First-principles data

| compound | space group | case | theory | average volume per atom [Å³/atom] | experimental value |
|---|---|---|---|---|---|
| rhombohedral MgI2 | R-3m | (0001)-plane biaxial strain: -1.5% | PBEsol+D3(BJ) | 31.1 | unstrained MgI2 (P-3m1): volume 34.18 Å³/atom (150 K, diffraction) |
| tetragonal Sr2ZrTiO6 | I4/m | [001] axis strained uniaxially by +0.5% | rigid-ion Morse (force field) | 13.1 | - |
| monoclinic ZrSi7C5Ge3 | Pm | - | PET-OMat-S (machine-learned potential) | 13.7 | - |
| tetragonal Ta2O5 | I4/mmm | - | PBEsol | 18.9 | Ta2O5 (Pmmm): volume 12.73 Å³/atom (diffraction) |
| tetragonal ThGa2 | I4_1/amd | (001)-plane biaxial strain: -0.8% | r2SCAN | 22.0 | unstrained ThGa2 (I41/amd): volume 21.95 Å³/atom (diffraction) |
| trigonal YGe2SbTe5 | P3m1 | P3m1 site ordering, fraction of unlike pairs = 20% | rVV10 | 31.7 | - |
| Co2Pd3Si10 | I4/mmm | -1.6% biaxial strain in the (001) plane | vdW-DF | 15.6 | - |
| rhombohedral In2CTe | R3m | (0001)-plane biaxial strain: -2% | PBE | 24.9 | - |
| orthorhombic HfZr3O8 | Pmm2 | - | PBE | 11.5 | - |
| rhombohedral Co3PtPd8Ni4 | R3m | under 4 GPa pressure | EAM (force field) | 13.1 | - |
| hexagonal LiGd2Si3 | P6/mmm | - | PBE+U | 19.7 | - |
| rhombohedral ScAlN2 | R-3m | (0001)-plane biaxial strain: -1% | CHGNet 0.3.0+D3(BJ) (machine-learned potential) | 9.5 | - |
| MgAl | R-3m | - | LDA | 18.9 | - |
| trigonal PbWS3Se | P3m1 | - | rev-vdW-DF2 | 21.8 | - |
| cubic Ba4Bi3 | I-43d | - | CHGNet 0.3.0 (machine-learned potential) | 45.1 | volume 41.94 Å³/atom (diffraction) |
| C15 ZrZn2 | - | - | MACE-MPA-0 (machine-learned potential) | 16.7 | volume 16.86 Å³/atom (diffraction) |
| Cu5Ge2 | R-3m | -2.4% biaxial strain in the (0001) plane | PBE | 13.7 | - |
| CsCl-type CsI | Pm-3m | (110)-plane biaxial strain: -2.4% | SCAN | 47.0 | unstrained CsI (Pm-3m): volume 47.62 Å³/atom (diffraction) |
| orthorhombic Cu3CSe | Amm2 | [010] axis strained uniaxially by +0.8% | PET-MAD-S 1.6 (machine-learned potential) | 12.6 | - |
| rhombohedral PbCdS2 | R-3m | - | MACE-MPA-0 (machine-learned potential) | 23.6 | - |
| orthorhombic Na4AgCl5 | Immm | - | PBE | 22.8 | - |
| orthorhombic NaYIr5Ag5 | Cmm2 | - | MACE-MPA-0 (machine-learned potential) | 19.3 | - |
| 3R-NbS2 | - | - | optB88-vdW | 19.9 | - |
| Zn2SSe | P-4m2 | -0.5% uniaxial strain along [100] | SevenNet-l3i5 (machine-learned potential) | 21.9 | - |